GaAlP2 [P3m1], (11-20) surface, 3.9 Å film by DFT (LDA) → VBM depth below vacuum 6.06 eV
InAlN2 [R3m], (11-20) surface, 5.0 Å film by HSE06@PBE → electron affinity (EA) 4.22 eV
HfSe$_2$ [P$\bar{3}$m1], neutral vacancy on the Hf sublattice, -1.5% biaxial (0001) strain, 27-atom supercell, Hf-rich conditions by PBE+D3(BJ) → formation energy E$_f$ 6.67 eV
AlBAs2 [R3m], Si substituting for B, 1 in 7 by PET-OMAD-S (machine-learned potential) → substitution energy -0.64 eV
2H-SnS2 [P-3m1], sheet, 5 layers by DFT (LDA) → VBM depth below vacuum 6.59 eV; vs experiment: SnS2 (P-3m1): ionisation energy = 6.44 eV (single crystal, 300 K, slight surface contamination, possible band bending, XPS)
Si$_2$CGe [P3m1], (11$\bar{2}$0) slab, slab thickness = 3.4 Å by DFT (PBEsol) → calculated electronic band gap 0.56 eV
TaRu$_2$Al [P4/mmm] by revPBE (remark: doubtful: the average over energy may be far from the value at the Fermi level itself, and can even change the other way) → density of states within about 0.4 eV of the Fermi energy 0.239 states/eV per atom
WSSe [Cm] by PBE+D3(BJ) → cell volume per atom 18.7 A^3/atom
AlGa$_2$P$_3$ [I$\bar{4}$m2], neutral vacancy on the P sublattice (next to 2 Al and 2 Ga), supercell of 30 atoms by DFT (PBEsol) → largest single-site spin moment (m$_{max}$) 0.104 Bohr magnetons
GeSi$_2$N$_4$ [Cc], O dopant on a N site (site 4 of 4), on 1 of 16 sublattice sites by DFT (r2SCAN) (remark: doubtful: it includes the strain energy of another functional's geometry) → substitution energy 0.98 eV
Hf$_2$Sn$_2$S$_3$TeSe$_4$ [Pm] by r²SCAN+D3(BJ) → ρ$_{calc}$ 6.081 g/cm^3, average nearest-neighbor distance ⟨d$_{NN}$⟩ 2.608 Å, cell length a 6.658 Å, unit cell dimension b 3.716 Å, cell length c 12.52 Å, conventional unit cell angle β 90.10 °
ZnGePAs [R3m], (11$\bar{2}$0) slab, slab thickness = 3.9 Å by DFT (LDA) → calculated electronic band gap 1.14 eV
NaAgTiWO$_6$ [R3] by DFT (PBE) → C$_{13}$ 68.15 GPa, C$_{33}$ 184.3 GPa, C$_{44}$ 23.16 GPa, ν$_{VRH}$ 0.384, polycrystalline P-wave velocity 4.892 km s⁻¹, transverse elastic wave velocity in the polycrystal 2.122 km s⁻¹
Pb$_2$HfTiO$_6$ [P4mm] by DFT (PBEsol) → cell length a 5.628 Å, cell length c 4.221 Å
WGe$_2$ [I4/mmm], (0 0 1) slab, slab thickness = 8.3 Å by PET-OMat-S (machine-learned potential) → γ$_{surf}$ 1.32 J/m^2
tetragonal LiInO$_2$ by DFT (PBE) → calculated electronic band gap 1.83 eV; vs experiment: band gap = 4.0 eV (tetragonal, powder, UV-vis diffuse reflectance)
HfTe$_5$ [Cmcm], neutral vacancy on the Hf sublattice, in the tellurium-rich limit, using a cell of 36 atoms by rev-vdW-DF2 (remark: doubtful: it includes the strain energy of another functional's geometry) → formation energy E$_f$ 1.58 eV
chalcopyrite ZnGeAs2 [I-42d], (110) surface, 7.9 Å film by PBE0@PBE → electron affinity (EA) 4.03 eV; vs experiment: ZnGeAs2 (chalcopyrite, I-42d): electron affinity = 4.2 eV
GeC$_5$ [P3m1], (11$\bar{2}$0) slab, slab thickness = 5.5 Å by HSE03 → VBM depth below vacuum 5.06 eV
fcc Ni by SevenNet-l3i5 (machine-learned potential) → bulk elastic modulus 216 GPa; vs experiment: bulk modulus = 186 GPa (isothermal)
CsICl$_2$ [R$\bar{3}$m] by MACE-MPA-0+D3(BJ) (machine-learned potential) → cell volume per atom 35.7 A^3/atom; vs experiment: volume = 35.27 Å³/atom (diffraction)
AuCu$_2$AsS$_4$ [P$\bar{4}$2m] by DFT (PBE) → cell volume per atom 20.2 A^3/atom
SiO$_2$ [C2], neutral vacancy on the Si sublattice (site 1 of 2), in the oxygen-rich limit, using a cell of 36 atoms by DFT (PBEsol) → formation energy E$_f$ 5.26 eV
HfSiO$_4$ [F$\bar{4}$3m], (1 1 0) slab, slab thickness = 5.8 Å by DFT (PBE) → electron affinity (EA) 4.59 eV
FeTi$_2$S$_4$ [C2/m], (0 0 1) slab, slab thickness = 15.2 Å by DFT (PBEsol) → average nearest-neighbor distance ⟨d$_{NN}$⟩ 2.279 Å, film thickness measured between the outermost atomic centers 14.62 Å, minimum interatomic distance 2.215 Å
beta-Si$_3$N$_4$, S dopant on a N site (site 1 of 2), on 1 of 16 sublattice sites by DFT (PBE) (remark: doubtful) → substitution energy 5.45 eV
Ba$_2$CaF$_6$ [P$\bar{3}$m1] by DFT (PBEsol) → cell length a 4.208 Å, cell length c 10.18 Å, ρ$_{calc}$ 4.559 g/cm^3, average nearest-neighbor distance ⟨d$_{NN}$⟩ 2.477 Å, minimum interatomic distance 2.274 Å
rutile VO$_2$, F dopant on an O site, 6.25% F doping by HSE06+D3(BJ)-ATM → total spin moment per cell 9 Bohr magnetons, largest single-site spin moment (m$_{max}$) 1.062 Bohr magnetons
bcc Cr by TPSS → density of states within about 0.4 eV of the Fermi energy 0.767 states/eV per atom
Ta2O5, (010) film, about 13 Å thick by DFT (PBEsol) → electron affinity (EA) 4.74 eV
Ti$_2$GeO$_6$ [C222] by DFT (PBE) (remark: doubtful) → hole conductivity effective mass (directional harmonic mean) 2.325 m0
SrAgAs [P6$_3$/mmc], (11$\bar{2}$0) slab, slab thickness = 8.9 Å by PBE+D3(BJ) (remark: doubtful: it includes the strain energy of another functional's geometry) → γ$_{surf}$ 1.11 J/m^2